Simulation summary

At the HSE06 level, GaZnAu2Pb (P3m1) shows a formation energy per atom of -0.07 eV per atom. According to r2SCAN+D3(BJ), SbS2 (C2/m) has a lowest optical-branch frequency at the BZ center (negative for an imaginary mode) of 45.43 cm^-1. At the r2SCAN level, GaInCa2P2 (P4mm) (P = 3 GPa) shows a lowest optical-branch frequency at the BZ center (negative for an imaginary mode) of 66.61 cm^-1. According to HSE06, Al2Se2Te (I41md) (P = 2 GPa) has a calculated Eg of 3.27 eV. According to PET-OMat-S (machine-learned potential), CoTi2 (I4/mmm) (P = 4 GPa) (remark: without LO-TO splitting) has a highest-frequency Γ mode without LO–TO splitting of 344 cm^-1. According to vdW-DF2, SnAlAgSc (Pmmm) has a DOS within ~0.2 eV of EF of 0.412 states/eV per atom, a Fermi-surface average of vF of 6.670 10⁵ m/s, a Drude plasma energy ħω_p averaged over directions of 5.021 eV and a directionally averaged resistivity–mean free path product of 14.65 10⁻¹⁶ Ω m². According to PBEsol, CoAl5 (I4/mcm) has a V/N of 15.2 Å³ per atom. According to OFR2, TaTi2C2 (C2/c) has a formation energy per atom of -0.83 eV per atom. According to rMS-RPBEl, RhAl3 (Cmcm) (on the lattice of AgAl3) has a DOS within ~0.2 eV of EF of 0.440 states/eV per atom. According to SevenNet-l3i5 (machine-learned potential), GaInRb2S4 (P2/m) has a formation energy per atom of -0.82 eV per atom. At the r2SCAN level, GaPd2Sc (P63/mmc) shows a formation energy per atom of -0.88 eV per atom. According to PET-OMAD-S (machine-learned potential), SnSi2 (I-4m2) (at 6 GPa) has a V/N of 22.6 Å³ per atom. At the PBEsol level, VRe (Pm-3m) shows a DOS within ~0.2 eV of EF of 0.482 states/eV per atom, a Fermi-surface average of vF of 5.187 10⁵ m/s, a shear modulus (VRH average) of 150.4 GPa, a VRH-averaged elastic modulus E of 388.2 GPa, a C11 of 542.5 GPa and a C12 of 191.7 GPa. At the vdW-DF2 level, AlYP2 (P3m1) shows a directional harmonic mean hole mass ⟨1/mh*⟩⁻¹ of 1.582 mₑ. At the BEEF-vdW level, Au2In2CuSb (R3m) (remark: doubtful: it includes the strain energy of another functional's geometry) shows a formation energy per atom of 0.01 eV per atom. At the PBEsol level, RhCsS2 (R-3m) shows a C13 of 42.89 GPa, a C33 of 99.61 GPa, a C44 of 38.72 GPa, a Poisson's ratio from the Hill-averaged bulk and shear moduli of 0.268, a polycrystalline longitudinal elastic wave velocity vl of 4.661 km/s and a polycrystalline shear wave velocity of 2.625 km/s. At the r2SCAN+SOC level, Hf3In2Al (P4/mmm) shows a DOS within ~0.2 eV of EF of 0.581 states/eV per atom. According to r2SCAN, Zr2V (P6/mmm) has a lowest optical-branch frequency at the BZ center (negative for an imaginary mode) of 62.52 cm^-1. According to LDA, AlTi2 (I4/mmm) has a V/N of 15.8 Å³ per atom. At the PBEsol level, CdCN2 (R-3m) shows a V/N of 13.1 Å³ per atom. In the lab, CdCN2 (R-3m) shows a volume of 13.10 Å³/atom (diffraction). According to HSE06, NiRbPF6 (P3) has a magnetic moment per atom of 0.22 Bohr magnetons per atom. At the PBEsol level, CuLa3 (P4/mmm) shows a lowest optical-branch frequency at the BZ center (negative for an imaginary mode) of 49.16 cm^-1. At the HSE06 level, Pt2W3Mo3 (R32) shows a lowest optical-branch frequency at the BZ center (negative for an imaginary mode) of 87.57 cm^-1. At the PBEsol level, ZrTi2W (P4/mmm) (remark: without LO-TO splitting) shows a highest-frequency Γ mode without LO–TO splitting of 260 cm^-1.